Simulation summary

- Cs2NaZnF6 (Fm-3m), at a pressure of 8 GPa: r2SCAN average volume per atom 14 Å³/atom
- seleninyl fluoride (SeOF2) (P1): PET-OMat-S+D3(BJ) (machine-learned potential) average volume per atom 18 Å³/atom; vs experimental value: SeOF2 (Pca21): volume = 16.44 Å³/atom (diffraction)
- MgHg2Zn3Se6 (P3m1): MACE-MPA-0+D3(BJ) (machine-learned potential) average volume per atom 26 Å³/atom
- HgP2 (Pna21), uniaxially strained by -0.75% along [001]: optB88-vdW average volume per atom 23 Å³/atom
- AlAg2 (I4/mmm): r2SCAN+SOC (remark: doubtful: it relaxed to a cell whose proportions differ from the given one's by over 8%) average volume per atom 16 Å³/atom
- Au2AgZn (P4/mmm), at a pressure of 8 GPa: PBEsol average volume per atom 15 Å³/atom
- nickel carbodiimide (NiCN2) (R-3m), (0001) biaxial strain, ε = -4.5%: PBEsol0 average volume per atom 9 Å³/atom; vs experimental value: unstrained NiCN2 (P63/mmc): volume = 9.98 Å³/atom (293 K, diffraction)
- Ba2Bi (I4/mmm): r2SCAN average volume per atom 46 Å³/atom
- B3PAsSb (P3m1), at a pressure of 2 GPa: PET-MAD-S 1.6 (machine-learned potential) average volume per atom 14 Å³/atom
- rock-salt TiN (Fm-3m), +1.5% biaxial strain in the (001) plane: PBEsol average volume per atom 10 Å³/atom; vs experimental value: unstrained TiN (Fm-3m): volume = 9.49 Å³/atom (diffraction)
- Ba2ErSbO6 (Fm-3m): MACE-MPA-0 (machine-learned potential) average volume per atom 15 Å³/atom; vs experimental value: volume = 14.80 Å³/atom (diffraction)
- CuPO2 (I-42d): optB88-vdW average volume per atom 12 Å³/atom